PBEsol run on Hf4Mn (I4/m), (110) surface, 10.9 Å film finished: workfunction = 3.76 eV
HSE06 run on GaCd₂AgS₄ (100) surface (I-42m), film 8.6 angstroms in thickness finished: calculated band gap E_g = 2.29 eV [experiment: bulk GaCd2AgS4 (Pmn21): band gap = 2.28 eV (single crystal, 297 K, optical absorption edge)]
vdW-DF3-opt1 run on Pd₂Mo₃N (P4₁32), S_N, 1-in-4 replacement finished: mean density of states in a window of roughly ±0.4 eV centred on E_F = 0.584 states/eV per atom
HSE06 run on In₄Cu₂Au (P-1) finished: calculated band gap E_g = 0.00 eV